DFT results

Cd3Ge2MgO6 (P4mm), on the lattice of Cd3Sn2MgO6
functional: rVV10
mean nearest-neighbour distance: 2.195 Å
mean bond length between the Ge site and its 4 nearest neighbours: 2.245 Å

HfSnO4 (Cmmm, no. 65), under biaxial strain of +0.8% in the (010) plane
functional: GGA-PBEsol
lattice parameter a: 6.828 Å
lattice constant b: 6.808 Å
c-axis lattice parameter: 3.220 Å
calculated density: 8.014 g/cm3
mean nearest-neighbour distance: 2.081 Å
minimum first-shell distance around Sn: 2.085 Å

BiFeO3 (R3c, no. 161), under biaxial strain of +1.5% in the (0001) plane
functional: GGA-PBEsol
remark: not the ground state
D(E) averaged from about 0.2 eV below to about 0.2 eV above EF: 0.622 states/eV per atom
near-EF spin polarization: -59.85 %
maximum spin magnetic moment on a single atom: 2.888 μ_B
elastic strain energy: 3.808 meV/atom
average in-plane normal stress (+ tensile, − compressive): 3.748 GPa
experiment: BiFeO3 (R3c): ordered moment = 3.9 μB (for Fe, give or take 0.2, including the spin that spreads onto neighbouring oxygen, at 5 K, by inelastic neutron scattering, on a single crystal)

L10 CoPt
functional: GGA-PBEsol
bulk modulus B0: 253 GPa